{"compound": "BaMg3TiN4", "space_group": "No. 8", "method": "r²SCAN", "total magnetic moment per atom [Bohr magnetons per atom]": 0.00}
{"compound": "magnesium nitride chloride", "space_group": "No. 194", "method": "r²SCAN", "ρ [g cm⁻³]": 2.92, "E_hull (compound itself excluded from the hull) [meV atom⁻¹]": 5, "cohesive energy [eV per atom]": 3.76}
{"compound": "BeCN2", "space_group": "No. 8", "method": "r2SCAN+rVV10", "total magnetic moment per atom [Bohr magnetons per atom]": 0.00}
{"compound": "Mn5Fe2S8", "space_group": "No. 111", "method": "r²SCAN", "total magnetic moment per atom [Bohr magnetons per atom]": 1.00}
{"compound": "KLi2P", "space_group": "No. 59", "method": "r²SCAN", "total magnetic moment per atom [Bohr magnetons per atom]": 0.00}
{"compound": "Zn4BeTe5", "space_group": "I-4", "method": "HSE", "computed minimum vertical gap between the valence and conduction bands [eV]": 2.72}
{"compound": "NIO3", "space_group": "No. 62", "method": "r2SCAN+rVV10", "E_form [eV per atom]": -0.17}
{"compound": "dicobalt boride", "space_group": "No. 140", "method": "GGA-PBE", "volume per atom [Å³/atom]": 8.7, "experimental value": "volume = 8.85 Å³/atom (diffraction)"}